DFT results

| Formula | Space group | System | Method | Remark | Result | expt. |
|---|---|---|---|---|---|---|
| strontium palladium oxide SrPdO<sub>3</sub> | P6<sub>3</sub>/mmc, hexagonal | - | BEEF-vdW | - | volume 14 Å³ per atom | - |
| Zr<sub>8</sub>C<sub>4</sub>O | P-4m2, tetragonal | - | DFT (r2SCAN) | - | length of lattice vector a 4.636 Å; cell parameter along the c axis 9.585 Å; density ρ 6.398 g/cc; average nearest-neighbor distance ⟨d<sub>NN</sub>⟩ 2.278 Å; shortest C–X distance (X in the first shell) 2.205 Å; longest C–neighbour distance in the first coordination sphere 2.331 Å | - |
| CsRbZnFeH<sub>6</sub> | P3m1, trigonal | - | DFT (r2SCAN) | doubtful | harmonic mean of the directional hole effective masses 8.584 m0 | - |
| sodium gold selenide NaAuSe<sub>2</sub> | C2/m, monoclinic | - | DFT (r2SCAN) | - | volume 26 Å³ per atom | NaAuSe2 (P21/c): volume = 23.74 Å³/atom (diffraction) |
| C<sub>6</sub>H<sub>10</sub>Cl<sub>4</sub>N<sub>4</sub>Pd | P-1, triclinic | at 1.5 GPa | rVV10 | - | calculated band gap 1.6 eV | - |
| Bi2RuAlO6 | R-3 | - | DFT (PBEsol) | - | E<sub>f</sub> -1.6 eV atom⁻¹ | - |
| L12 CrPd<sub>3</sub> | - | - | MACE-MPA-0 (machine-learned potential) | - | volume 15 Å³ per atom | - |
| TaNb3Co4P4 | Pm | at 6 GPa | DFT (r2SCAN) | - | length of lattice vector a 6.054 Å; lattice parameter b 3.549 Å; cell parameter along the c axis 6.856 Å; density ρ 9.235 g/cc; average nearest-neighbor distance ⟨d<sub>NN</sub>⟩ 2.321 Å; shortest Ta–X distance (X in the first shell) 2.536 Å | - |
| intermetallic Hf<sub>6</sub>PtSn | P3, trigonal | - | DFT (r2SCAN) | - | density of states within about 0.4 eV of the Fermi energy 0.780 states/eV per atom; energy difference ΔE with respect to the Pm-3 ordered configuration -32.15 meV atom⁻¹ | - |
| intermetallic Nb<sub>2</sub>Ni<sub>5</sub>Pd<sub>5</sub> | Pmmm, orthorhombic | - | MS2 | - | reflectance R at λ = 589 nm 63.37 %; index of refraction at 589 nm 4.286; optical constant k at λ = 589 nm 4.343; index of refraction at 193 nm 1.023; optical constant k at λ = 193 nm 2.051 | - |
| MnTe3 | P21/m | - | rev-vdW-DF2 | - | net spin moment 0.6 μ_B/atom | - |
| intermetallic ZrTa<sub>2</sub>Fe<sub>3</sub> | P4/mmm, tetragonal | spins ferromagnetic | DFT (PBEsol) | - | volume 14 Å³ per atom | - |
| UPSe | P4/nmm | +2.4% uniaxial strain along [001] | hybrid DFT (HSE06) | - | density of states within about 0.2 eV of the Fermi energy 0.320 states/eV per atom; spin polarization near the Fermi level 64.74 %; maximum spin magnetic moment on a single atom 2.371 μB | unstrained UPSe (P4/nmm): ordered moment = 1.35 μB (for U, 4 K, neutron powder diffraction) |
| Cd<sub>6</sub>Si<sub>2</sub>NF | Fm-3m, cubic | - | WC | - | density of states within about 0.2 eV of the Fermi energy 0.373 states/eV per atom | - |
| intermetallic AgCo<sub>4</sub>Ni<sub>3</sub> | P3m1, trigonal | -2.25% biaxial strain in the (0001) plane | DFT (PBEsol) | - | strain along the (0001) plane normal 1.396 % | - |
| FeCo3 | Pmmn | - | DFT (r2SCAN) | - | density of states within about 0.4 eV of the Fermi energy 0.989 states/eV per atom; spin polarization near the Fermi level -30.34 %; maximum spin magnetic moment on a single atom 2.766 μB | - |
| sodium lithium chromium oxide NaLiCrO<sub>4</sub> | I-4, tetragonal | - | PET-OMat-S (machine-learned potential) | - | Voigt–Reuss–Hill shear modulus 11.10 GPa; Young's modulus (Voigt–Reuss–Hill average) 29.84 GPa; elastic stiffness c11 43.32 GPa; elastic stiffness c12 23.83 GPa; elastic stiffness c13 27.53 GPa; elastic stiffness c33 43.27 GPa | - |
| intermetallic Ti<sub>4</sub>CoGa<sub>3</sub> | Pmm2, orthorhombic | - | PET-OMat-S (machine-learned potential) | - | E<sub>f</sub> -0.4 eV atom⁻¹ | - |
| intermetallic MnPtCo<sub>3</sub>Ni<sub>3</sub> | Amm2, orthorhombic | - | DFT (PBEsol) | - | net spin moment 1.3 μ_B/atom | - |
| L12 TiPd3 | Pm-3m | +1.2% biaxial strain in the (111) plane | mBEEF | - | volume 15 Å³ per atom | unstrained TiPd3 (Pm-3m): volume = 13.94 Å³/atom (diffraction) |
| iron chromium oxide Fe<sub>2</sub>Cr<sub>3</sub>O<sub>12</sub> | P2<sub>1</sub>/c, monoclinic | on the lattice of Fe2Se3O12 | DFT (PBEsol) | - | net spin moment 0.6 μ_B/atom | - |
| ordered In<sub>0.5</sub>Ga<sub>0.5</sub>As | R-3m, rhombohedral | - | OFR2 | doubtful: it includes the strain energy of another functional's geometry | energy difference ΔE with respect to the P4/mmm ordered configuration -30.55 meV atom⁻¹ | - |
| NaAs4N3O6 | P6/mmm | - | DD-r²SCANH | - | calculated band gap 5.5 eV | - |
| intermetallic Cr<sub>4</sub>Al<sub>11</sub> | P-1, triclinic | at 8 GPa | DFT (r2SCAN) | doubtful: the cells may differ in a second way, such as a distortion that only some of them made, so their differences needn't come from the stated change | net spin moment 0.1 μ_B/atom | - |